Simulation summary

When the initial uptake of tricarbonyl(trimethylenemethane)ruthenium after the inhibitor trimethoxy(propyl)silane (100 Pa; a full layer wherever it stays) on adsorbate-free C54-TiSi2(001) with respect to amorphous SiO2 with 4.1 surface OH groups/nm² (precursor at 10 Pa) is calculated with transition-state theory on r2SCAN+rVV10 (no better than guessing on published processes) (remark: this method missed its lab check on sticking probabilities; first steps on ideal surfaces, not a film's selectivity; one patch of a glass that a learned potential made; the limits are for a further step that takes 1 s or no time; the reference surface relaxed to a lower form; the slab has a lower form; this approach missed its lab check on selectivity; uptake on TiSi2(001) is rough), the lower limit of log10 of the uptake rate on TiSi2(001) over that on SiO2 (150 °C) is 4.1, the lower limit of log10 of the uptake rate on TiSi2(001) over that on SiO2 (250 °C) is 7.3, the lower limit of log10 of the uptake rate on TiSi2(001) over that on SiO2 (350 °C) is 7.0, the upper limit of log10 of the uptake rate on TiSi2(001) over that on SiO2 (150 °C) is 7.0, the upper limit of log10 of the uptake rate on TiSi2(001) over that on SiO2 (250 °C) is 8.8 and the upper limit of log10 of the uptake rate on TiSi2(001) over that on SiO2 (350 °C) is 10.3.
We ran DFT-HSE06 on tetragonal (P42/nmc) ZrO2 with Ga on 6.25% of the cation sites and Ta on 6.25% of the cation sites (stress-free, one quasi-random Zr28Ga2Ta2O64 cell) (remark: not checked against measurements; the tetragonal cell is distorted, and is tetragonal only on average) and found that its shortest edge of the pseudocubic cell is 5.060 Å, its middle edge of the pseudocubic cell is 5.066 Å and its longest edge of the pseudocubic cell is 5.252 Å.
We ran DFT-PBEsol on the band of the Si-H stretch of SiH bonded to Ge and two Si (one mode per cell) at the reacting site after the step SiH2Cl2(g) → SiHCl2* + H* (at two bonded surface atoms (bare Ge and bare Ge)) on otherwise H-covered Si(110) (1.3 nm² cell) (remark: not checked against measurements; the product may have lower forms) and found that its infrared intensity (per cell, field normal to the surface) is 0.3 km/mol.
We ran ωB97M-V/SMD//B3LYP-D4 on aqueous Si(NH2)3-NHSi(OH)3 (before any attack on the bond shown by the dash) and found that its Si-N Wiberg bond order (bond to the leaving group) is 0.74, its intrinsic atomic orbital charge on the central Si is 1.75 e, its intrinsic atomic orbital charge on the leaving N is -1.22 e, its HOMO energy is -9.417 eV and its LUMO energy (may be a diffuse state) is 0.609 eV.
We ran HSE06 ΔSCF on r2SCAN+rVV10 geometries on a Cl atom (in ClMoO2; bonded to Mo) of the adsorbed product of the step MoO2Cl2 → MoO2Cl* + Cl* on bare (-111) surface of monoclinic ZrO2 (coverage 0.75 per nm²) (remark: not checked against measurements; the product may have lower forms) and found that its core-level Cl 2p3/2 binding-energy shift (relative to Cl bonded to Mo in gaseous MoO2Cl2) is -1.81 eV.
We ran r2SCAN+rVV10 on the etch step HF(g) → F (on 1 Hf) + H (on 1 O) (HF splitting its H-F bond, starting over Hf and O) on adsorbate-free amorphous HfO2 (1.19 nm² cell) (remark: one patch of a glass that a learned potential made) and found that its zero-point correction to the adsorption energy before reaction is 0.07 eV and its zero-point correction to the reaction energy (from the separated reactants to the product) is 0.11 eV.
We ran r2SCAN+rVV10 on rescaled rev-vdW-DF2 geometries on subsurface nitrogen occupying an interstitial position in Si-terminated tetragonal MoSi2(112) (the most weakly bound atom of an adsorbed layer of 4.8 N atoms/nm² (4 per cell), with the others left on the surface, most stable site up to 2.15 Å deep) (remark: the same calculation in rev-vdW-DF2 missed its lab check on pure metals) and found that its energy relative to N on the surface is 1.72 eV.
We ran r2SCAN+rVV10 on a single In atom on free-standing graphene with a 3-atom vacancy cluster (trivacancy) (where it lands, in a periodic sheet of 69 atoms) and found that its work function (on the atom's side) is 4.90 eV.
When the gas-phase ion-pair formation e⁻ + AlCp → Al⁺ + Cp⁻ + e⁻ is calculated with CCSD(T)//ωB97X-D3(BJ) (remark: not checked against measurements), the thermochemical threshold energy at 0 K is 8.16 eV.
We ran PBEsol on HSE06 geometries on interstitial Si in alpha-quartz SiO2 (P3221) (charge +1, spin 1/2, about C1 symmetry, nucleus: O with 2 Si at 1.61 to 1.63 Å, part of the defect, 5.36 Å from the atom with the most spin) (remark: the state is in doubt) and found that its isotropic ¹⁷O hyperfine coupling a is -0.16 MHz, its axial ¹⁷O hyperfine coupling b (A∥ = a + 2b) is -0.14 MHz, its quadrupole coupling eQVzz/h of ¹⁷O is -4.51 MHz and its net spin on the atom (in its Voronoi cell) is 0.001 electrons.
When the elementary step Nb(CH3)3Cl2(ads) + H(ads) → Nb(CH3)3Cl(ads) + HCl(ads) on the Si-terminated (10-12) surface of NbSi2 is calculated with harmonic transition-state theory on optB88-vdW//rev-vdW-DF2 (remark: the same calculation in rev-vdW-DF2 missed its lab check on barriers; a lower path, on which other bonds change too, may exist), the log10 of the forward rate constant in s⁻¹ (200 °C, per site at unit coverages) is -5.0, the log10 of the forward rate constant in s⁻¹ (300 °C, per site at unit coverages) is -1.7, the log10 of the forward rate constant in s⁻¹ (400 °C, per site at unit coverages) is 0.7 and the log10 of the backward rate constant in s⁻¹ (300 °C, per site at unit coverages) is 5.3.
When an In atom (bonded to 4 O and 1 H; to 5 O without the defect; 2.13 Å from the defect) at an O vacancy holding two H (charge +2; as one H on metal and a hydroxyl; the missing O was bonded to 2 In and 2 Zn; nearest metals In at 1.9 Å, In at 2.1 Å, Zn at 2.4 Å, Zn at 3.1 Å and Ga at 3.6 Å) in amorphous InGaZnO4 of low density (5.53 g/cm³) is calculated with DFT-r2SCAN (remark: not checked against measurements; a learned potential made the glass; without the cell's charged background, about 0.2 eV higher per unit of positive charge; with the core hole its sign may differ), the initial-state In 1s binding-energy shift (relative to its element's mean in the defect-free film) is 1.03 eV and the initial-state In 1s binding-energy shift (relative to the same atom without the defect) is 0.68 eV.
When 1H-CaAlSi is calculated with DFT-r2SCAN, the lattice constant a is 4.192 Å and the lattice constant c is 4.397 Å. Measurements on it find a = 4.196, c = 4.414 Å (hexagonal 1H, flat AlSi planes, single crystal, synchrotron x-ray and neutron diffraction).
When a Zn dopant on a Mg site in rutile magnesium difluoride is calculated with DFT-HSE06 (remark: this charge state isn't settled), the distance from the Zn atom to its nearest neighbour, F (charge -2) is 2.26 Å and the displacement of the Zn atom from the lattice site (charge -2) is 0.82 Å.
When the dissociative attachment of a free electron to InHF (gas phase, products InH⁻ and F) is calculated with CCSD(T)//ωB97X-D3(BJ) (remark: not checked against measurements), the thermochemical threshold energy at 0 K is 3.26 eV.
We ran DFT-PBEsol on Cu at the Σ7 (0001) twist grain boundary in hcp Ru (0.75 solute atoms per nm²) (remark: the same calculation in r2SCAN missed its lab check) and found that its segregation energy from its most stable site in bulk Ru (negative if bound) (most stable site) is -0.58 eV.
When the CsCl-type RhAl(110) / 4 atomic planes of hcp Ru(0001) / CsCl-type RhAl(110) junction (listed from the bottom up, matched at 5:10:5 surface cells, strained by up to 3.3%, close-packed rows parallel) is calculated with DFT-PBEsol (remark: the same calculation in r2SCAN missed its lab check; an idealized interface), the work of adhesion (between the Ru and the upper RhAl) is 4.20 J/m².
We ran ωB97X-D3(BJ) on the gas-phase reaction Ru(cyclo[CHCHCHCHN])(EtCp) + SiH(NH2)3 → RuH(EtCp) + Si(NH2)3(cyclo[NCHCHCHCH]) (second reactant: a molecular model of a hydride on nitride; surface modeled: silicon nitride) and found that its Ru-N distance (reacting bond in the first reactant) is 2.18 Å, its Ru-N Mayer bond order (reacting bond in the first reactant) is 0.42, its Hirshfeld charge on the Ru in the first reactant is 0.31 e, its Si-H distance (reacting bond in the second reactant) is 1.49 Å, its Si-H Mayer bond order (reacting bond in the second reactant) is 0.95 and its Hirshfeld charge on the Si in the second reactant is 0.42 e.
When a defect pair of a S dopant on an O site and a F dopant on an O site in beta-gallia (C2/m, monoclinic) (charge +1, on the O site with 3 Ga at 1.84 to 1.94 Å, atom: S with 3 Ga at 2.18 to 2.31 Å, 1 F at 2.80 Å and 1 O at 2.82 Å, part of the defect) is calculated with DFT-r2SCAN, the Bader charge of S (ground state) is -0.97 e.
We ran RPBE on r2SCAN geometries on a Ti dopant on a Cu site in copper dialuminide (I4/mcm, tetragonal) (rich limits set by the pure elements or spontaneous vacancies, ignoring other compounds) (remark: not checked against measurements) and found that its solution energy (Cu-rich, Ti from bulk Ti) is 1.10 eV and its solution energy (Al-rich, Ti from bulk Ti) is 0.64 eV.
We ran DD-PBE0 on HSE06 geometries on a defect pair of a C dopant on a Si site and a B dopant on a Si site in beta-trisilicon tetranitride (charge 0, spin 1/2, about C1 symmetry, nucleus: N with 3 Si at 1.74 to 1.75 Å, 2.76 Å from the atom with the most spin) and found that its isotropic ¹⁴N hyperfine coupling a is 6.50 MHz, its axial ¹⁴N hyperfine coupling b (A∥ = a + 2b) is 3.90 MHz, its quadrupole coupling eQVzz/h of ¹⁴N is -1.94 MHz and its net spin on the atom (in its Voronoi cell) is 0.066 electrons.
When *NCHO + *O → *NCO + *OH on Cu(111) is calculated with RPBE//rev-vdW-DF2 (remark: not checked against measurements), the reaction energy (each species adsorbed separately) is -1.22 eV.
We ran LAK with a full core hole on r2SCAN geometries on an O atom (neighbours Ga at 1.85 Å (which has 4 O), Zn at 1.91 Å (4 O), In at 2.14 Å (5 O)) in amorphous indium gallium zinc oxide with an atomic ratio of In:Ga:Zn = 4:2:3 (defect-free, quenched sample 3, 1 eV broadening, energy scale calibrated to ZnO's measured peak) (remark: such values missed their lab check; a learned potential made the glass) and found that its onset of the O K-edge absorption (where the cross-section reaches 0.25 Mb) is 532.08 eV, its centroid of the O K-edge absorption (over 528 to 548 eV) is 538.47 eV, its peak energy of the O K-edge absorption (1st of 3 peaks) is 534.0 eV, its peak energy of the O K-edge absorption (2nd of 3 peaks) is 537.3 eV and its peak energy of the O K-edge absorption (3rd of 3 peaks) is 540.5 eV.
When the reaction Mo(PhEt)2* + O* → Mo(cyclo[C(CHCH3)CHCHCHCHCH])(PhEt)* + OH* on Mo(110) precovered with 4.6 O per nm² (1.75 nm² cell, PhEt: ethylbenzene) is calculated with rev-vdW-DF2, the C-H distance in the transition state (breaking bond) is 1.50 Å, the H-O distance in the transition state (forming bond) is 1.20 Å, the magnitude of the transition state's imaginary frequency (rigid slab) is 1245 cm-1, the net Bader charge on the adsorbate in the transition state is -1.57 e and the zero-point correction to the forward barrier is -0.18 eV.
We ran r2SCAN+rVV10 on the removal of one surface atom as SiI4(g) on Si0.5Ge0.5(100)-(2×1), with one H on each dimer atom, after replacing 6.5 H per nm² by I (1.23 nm² cell) (remark: not checked against measurements; an upper bound; one random arrangement of the alloy) and found that its removal energy (at the easiest site found, with any ligands taken from the surface) is 4.49 eV.
When the gas-phase reaction MoF6 + C6H5OH → Mo(OC6H5)F5 + HF (second reactant: a molecular model of a phenolic hydroxyl; surface modeled: an oxidised carbon mask, or a resist) is calculated with ωB97M-V//ωB97X-D3(BJ) (remark: not checked against measurements), the reaction enthalpy at 298 K is -17.1 kJ/mol, the Gibbs energy of reaction at 100 °C and 1 bar is -10.5 kJ/mol, the Gibbs energy of reaction at 200 °C and 1 bar is -8.0 kJ/mol, the Gibbs energy of reaction at 300 °C and 1 bar is -5.5 kJ/mol and the Gibbs energy of reaction at 400 °C and 1 bar is -3.0 kJ/mol.
We ran DFT-r2SCAN on amorphous BN (sp²-bonded) containing one interstitial Zn atom (charge +2, mean over cells' lowest sites) (remark: the glass is a bond-switching model) and found that its Bader charge of Zn is 1.16 e and its net spin moment is 0 μB.
When diffusion of subsurface N toward the Ir(111) surface (the most weakly bound atom of an adsorbed layer of 5.2 N atoms/nm² (3 per cell), with the others left on the surface, from its most stable site 2.15 to 4.3 Å deep to that up to 2.15 Å deep) is calculated with rev-vdW-DF2 (remark: not checked against measurements), the overall barrier (without zero-point energy) is 2.07 eV, the zero-point correction to the barrier is -0.03 eV and the rate prefactor (300 °C) is 9.1e+12 s⁻¹.
When a random distribution of interstitial carbon in titanium (P63/mmc, hexagonal) (12.0 per 100 lattice sites) is calculated with LDA on PBEsol geometries, the density of states at the Fermi level is 0.92 states/(eV atom).
When Ru adatom on free-standing 1H-MoSe2 monolayer with a MoSe_6 vacancy, one Mo removed with all six nearest Se is calculated with r2SCAN+rVV10 (remark: not checked against measurements; the empty opening is metastable; a trap on the path costs more to leave; leaving the opening costs more), the barrier to pass through the sheet from where it lands is 0.51 eV.
We ran scalar-relativistic r2SCAN on the P + Pd system (two neutral atoms in free space) (lowest electronic state found, relative to the separate atoms) (remark: not checked against measurements) and found that its interaction energy (2 Å apart) is -2.539 eV.
We ran ωB97M-V//ωB97X-D3(BJ) on the gas-phase reaction Al(SiH3)Cl⁻ → AlCl + SiH3⁻ (remark: not checked against measurements) and found that its dissociation energy at 0 K is 1.38 eV.